First-principles data

We ran PBEsol on Pb3Sn2SSe4 (I4/mmm) and found that its heat of formation is -0.5 eV per atom.
When W3Mo2S5Se5 (Cm) is calculated with optB88-vdW (remark: doubtful: it includes the strain energy of another functional's geometry), the heat of formation is -0.8 eV per atom.
We ran PET-OMAD-S (machine-learned potential) on MgHgTe2 (I-42d) and found that its heat of formation is -0.5 eV per atom.
We ran PET-OMAD-S (machine-learned potential) on La4YSn3 (I4/mcm) and found that its heat of formation is -0.7 eV per atom.
When MgSc4Ag5 (P4/mmm) is calculated with r²SCAN+D3(BJ)-ATM, the heat of formation is -0.3 eV per atom.
We ran optPBE-vdW on La4GeP2Se (P-1) (remark: doubtful: it includes the strain energy of another functional's geometry) and found that its heat of formation is -1.6 eV per atom.
We ran r²SCAN+D3(BJ) on a two-dimensional (2D) nanosheet of Cu2TeBr6 (R-3) (1 monolayer) and found that its heat of formation is -0.5 eV per atom.
When Fe2Co4Si3Ge (Pmm2) is calculated with r2SCAN (remark: doubtful: it includes the strain energy of another functional's geometry), the heat of formation is -0.2 eV per atom.
When Ca4MgTe4S (Immm) is calculated with SCAN (remark: doubtful: it includes the strain energy of another functional's geometry), the heat of formation is -1.7 eV per atom.
When K3ScH5F (P1) is calculated with r²SCAN+rVV10, the heat of formation is -0.9 eV per atom.
We ran rVV10 on YGaI4 (C2/m) and found that its heat of formation is -1.4 eV per atom.
We ran r2SCAN on a sheet of Nb2Se (P4/nmm) (1 layer) (remark: doubtful: it includes the strain energy of another functional's geometry) and found that its heat of formation is -0.6 eV per atom.
We ran optB86b-vdW on HfTaAu (P4/nmm) (remark: doubtful: it includes the strain energy of another functional's geometry) and found that its heat of formation is -0.4 eV per atom.
Experiment gives WS2 (P63/mmc) a formation enthalpy of -259.4 kJ/mol (thermochemical tables). We ran r²SCAN+D3(BJ) on tungsten disulfide (WS2) (Pmn2_1) and found that its heat of formation is -0.8 eV per atom.
We ran optPBE-vdW on Ni6Ge2Si (P-62m) (remark: doubtful: it includes the strain energy of another functional's geometry) and found that its heat of formation is -0.3 eV per atom.
We ran PBEsol on W2Si3C5 (Imm2) and found that its heat of formation is 0.4 eV per atom.
We ran PBEsol on Cd2Hg8SeS3Te6 (Pm) and found that its heat of formation is -0.2 eV per atom.
We ran PET-OMat-S+D3(BJ) (machine-learned potential) on CsNaPtAs2 (Cmcm) (remark: doubtful: it relaxed to a cell whose proportions differ from the given one's by over 8%) and found that its heat of formation is -0.4 eV per atom.
We ran PBEsol on AgAu5Ge2 (Amm2) and found that its heat of formation is 0.0 eV per atom.
When MoRu2Ni2 (I4mm) is calculated with r²SCAN+rVV10, the heat of formation is 0.2 eV per atom.
When Sn3GeS4Se4 (P222) is calculated with PET-MAD-S 1.6+D3(BJ) (machine-learned potential), the heat of formation is -0.4 eV per atom.
We ran r2SCAN on Cd3Hg2STe4 (R3m) and found that its heat of formation is -0.4 eV per atom.
We ran LAK on In3GaTe3Se (Cm) (remark: doubtful: it includes the strain energy of another functional's geometry) and found that its heat of formation is -0.4 eV per atom.
We ran HSE06 on Zr2Fe8Si3Ge (Amm2) (remark: doubtful) and found that its heat of formation is -0.3 eV per atom.